Calculated properties

Within r²SCAN+rVV10, K4BeP2 (R-3m) is found to have a crystallographic density Dx of 1.71 g/cm^3, an energy relative to the most stable decomposition products of -55 meV atom⁻¹ and an E_coh of 2.61 eV atom⁻¹. Bi4BrCl3 (Cm) was studied in r²SCAN+rVV10, where its average volume per atom equals 32 Å³/atom. Li2Pd (Fm-3m) was studied in optB86b-vdW, where its average volume per atom equals 18 Å³/atom. In the lab, Li2Pd (P6/mmm) shows a volume of 14.09 Å³/atom (diffraction). Within r²SCAN+rVV10, NaCuPdBr6 (R3, rhombohedral) is found to have an E_f of -0.6 eV atom⁻¹. Pb6SiO8 (F-43m, cubic) was studied in DD-r²SCANH with spin-orbit coupling, where its excess of the smallest direct bandgap over the fundamental bandgap at the DD-r2SCANH level equals 0.22 eV. FeCrBr4 (Fdd2, orthorhombic) was studied in r²SCAN+U+rVV10, where its net spin moment equals 0.0 Bohr magnetons per atom. Within r²SCAN+rVV10, MgAgSb (F-43m) is found to have an average volume per atom of 23 Å³/atom. When MgAgSb (I-4c2) is measured, the volume is 22.27 Å³/atom (diffraction). Within r2SCAN, CsCu4Se3 (P4/mmm, tetragonal) is found to have an E_f of -0.5 eV atom⁻¹. Within r2SCAN, KCuF6 (R-3) is found to have a crystallographic density Dx of 3.35 g/cm^3 and an E_coh of 2.88 eV atom⁻¹. Within r²SCAN+rVV10, BiOsO4 (C2/c) is found to have a crystallographic density Dx of 10.34 g/cm^3, an energy relative to the most stable decomposition products of -22 meV atom⁻¹ and an E_coh of 5.05 eV atom⁻¹. Sr2NiOsO6 (I4/m, tetragonal) was studied in r²SCAN+U, where its crystallographic density Dx equals 7.11 g/cm^3 and its total DOS at the Fermi energy equals 0.44 per eV per atom. Within r2SCAN, sodium tetrathioantimonate (P4_2/nmc, tetragonal) is found to have a net spin moment of 0.0 Bohr magnetons per atom.